First-principles data

Q: What does r2SCAN give for Ge7Si5C2 (R3m)?
A: The density of states within about 0.4 eV of the Fermi level is 0.073 states/eV per atom.

Q: What does B3LYP give for cubic CsGeBr3 (Pm-3m)?
A: The volume is 37 Å³/atom.

Q: What does PBEsol give for Sr3S2Te (P-3m1)?
A: The formation energy is -2.0 eV/atom.

Task: estimate the r2SCAN result for VWCN (Amm2) (on the lattice of NbWCN) (remark: doubtful).
Answer: resistivity at 300 K 34 μΩ cm

Q: What does PET-OMAD-S (machine-learned potential) give for MoPd3 (Pmm2)?
A: The volume is 15 Å³/atom.

Task: estimate the PBEsol result for Sc$_{2}$HfP$_{2}$ (Immm).
Answer: bulk modulus 88 GPa

Task: estimate the r2SCAN result for Zn3AlO4 (I-42m).
Answer: density of states within about 0.2 eV of the Fermi level 0.099 states/eV per atom

Task: estimate the MS0 result for SrScPt$_{2}$Zn (F222).
Answer: volume 21 Å³/atom

Q: What does PBEsol+DMFT give for HfV$_{2}$SSe$_{5}$ (P3m1)?
A: The largest lasting moment of a d shell in the paramagnet is 0.830 μB, the largest instantaneous moment of a d shell is 1.966 μB and the mass enhancement of the quasiparticles is 1.779.

Q: What does HSE06+D3(BJ) give for HfTi$_{4}$S$_{4}$Se$_{6}$ (P3m1) (under uniaxial strain of -3.6% in the [1$\bar{1}$00] direction)?
A: The density of states within about 0.4 eV of the Fermi level is 0.167 states/eV per atom, the energy relative to the unstrained cell is 11.62 meV/atom and the uniaxial stress, positive in tension is -5.071 GPa.

Task: estimate the r2SCAN result for Fe$_{6}$Al$_{3}$V$_{2}$Si (Cmmm).
Answer: formation energy -0.3 eV/atom

Task: estimate the r2SCAN result for In$_{2}$NP (P3m1) (biaxially strained by -1.5% in the (0001) plane).
Answer: energy relative to the unstrained cell 4.758 meV/atom and mean in-plane stress, positive in tension -2.512 GPa

Q: What does r2SCAN give for Rh3NiGa2 (Cmmm)?
A: The density is 10.66 g/cm³, the mean distance to the nearest neighbour is 2.553 Å, the lattice constant a is 4.188 Å, the lattice constant b is 12.61 Å, the lattice constant c is 2.990 Å and the mean distance from the Ni site to its 12 nearest neighbours is 2.697 Å.

Q: What does PBEsol give for ScSeO (Cmce)?
A: The density of states within about 0.4 eV of the Fermi level is 0.181 states/eV per atom.

Task: estimate the r2SCAN+D3(BJ) result for SeS (P1) (biaxially strained by +1.5% in the (010) plane) (remark: doubtful: it relaxed to a cell whose proportions differ from the given one's by over 8%; without LO-TO splitting).
Answer: highest zone-center phonon 433 cm-1

Experimentally, ScZn (Pm-3m) has a volume of 18.80 Å³/atom (diffraction).
Task: estimate the PBEsol result for CsCl-type ScZn.
Answer: volume 18 Å³/atom

Task: estimate the MACE-MPA-0 (machine-learned potential) result for Ce$_{2}$Ru$_{2}$Zn (Immm).
Answer: lowest optical phonon at the zone centre (negative if imaginary) 57.29 cm⁻¹

Q: What does optB86b-vdW give for Li$_{2}$BaBiP (I4mm)?
A: The computed band gap is 0.0 eV.

Task: estimate the r2SCAN result for HfTaSi$_{2}$CGe$_{3}$ (Cm).
Answer: density of states within about 0.2 eV of the Fermi level 0.354 states/eV per atom

Q: What does HSE06 give for Ba2LaRuO6 (R-3) (+1% uniaxial strain along [11-20]) (remark: not the ground state; without LO-TO splitting)?
A: The highest zone-center phonon is 756 cm-1.

Experiment gives Fe3Se4 (monoclinic Cr3S4 type, C2/m) an ordered moment of 2.89 μB (powder, for Fe, 4.2 K, neutron diffraction).
Task: estimate the LDA result for Fe$_{3}$Se$_{4}$ (Fd$\bar{3}$m) (remark: not the ground state).
Answer: density of states within about 0.4 eV of the Fermi level 1.411 states/eV per atom, spin polarisation near the Fermi level -16.18 % and largest spin moment on one atom 0.360 μB

Q: What does PBEsol give for ZnIn$_{4}$Sb$_{4}$S (R3m)?
A: The formation energy is -0.1 eV/atom.

Task: estimate the OFR2 result for La$_{2}$SbO$_{2}$ (I4/mmm).
Answer: formation energy -2.8 eV/atom

Task: estimate the LDA result for Mg$_{2}$Mn$_{2}$SeTe$_{3}$ (P$\bar{4}$m2) (remark: not the ground state).
Answer: formation energy -0.4 eV/atom